* Na₄Au₂PSb (#38): HSE06 hybrid DFT a-axis length 5.857 Å, unit cell dimension b 9.031 Å, lattice constant c 7.254 Å, volumetric mass density 5.528 g/cm^3, mean nearest-neighbour (NN) spacing 2.761 Å
* Zr₂FeZn (#123): PET-OMat-S (machine-learned potential) lowest optical phonon frequency at Γ (imaginary shown as negative) 100.8 cm^-1
* Ge5SSe3Te (R3m), at 6 GPa: HSEsol+SOC calculated Eg 0.19 eV
* Al2In2PAsSb2 (Fmm2): DFT (PBEsol) incompressibility 57 GPa
* ordered In₀.₂₅Al₀.₇₅As (#25): r2SCAN meta-GGA mean atomic volume 24.1 Å^3/atom
* ordered LaIn₀.₅Al₀.₅ (#123): SCAN+rVV10 electronic density of states near the Fermi level (within about 0.2 eV) 0.441 states/eV per atom, mean Fermi velocity ⟨vF⟩ 3.959 10⁵ m/s
* ordered ZnS₀.₅Se₀.₅ (#122): Stillinger-Weber (force field) mean atomic volume 21.5 Å^3/atom
* Pb₃SnS₂Se₂ (#65), under 2 GPa: optPBE-vdW lowest optical phonon frequency at Γ (imaginary shown as negative) -57.19 cm^-1
* BaLa₂O₄ (#63): HSEsol calculated Eg 3.88 eV
* BaSrTa₂N₂O₄ (#107): r2SCAN meta-GGA static εr 32.6
* In₂AlGaS₆ (#1): r2SCAN meta-GGA lowest optical phonon frequency at Γ (imaginary shown as negative) 55.73 cm^-1, average high-frequency dielectric constant 5.298, isotropically averaged refractive index n(λ → ∞) 2.302
* Sr₂MgAg (#99): HSE06 hybrid DFT calculated Eg 0.00 eV
* MgCd₃S₂Se₂ (#160): PET-OMAD-S (machine-learned potential) mean atomic volume 25.9 Å^3/atom
* SrPbBrCl₃ (#25): DFT (PBEsol) E_f -1.81 eV/atom
* Mg2Si (Fm-3m), at 3 GPa: SG4 (remark: without LO-TO splitting) highest-frequency Γ mode without LO–TO splitting 311 cm^-1; vs lab value: Mg2Si (Fm-3m) at ambient pressure: highest zone-centre phonon 267 cm⁻¹ (at 300 K)
* IBr (#14), fixed ICl cell: rVV10 mean nearest-neighbour (NN) spacing 2.686 Å, average Br-site bond length (first coordination sphere) 2.767 Å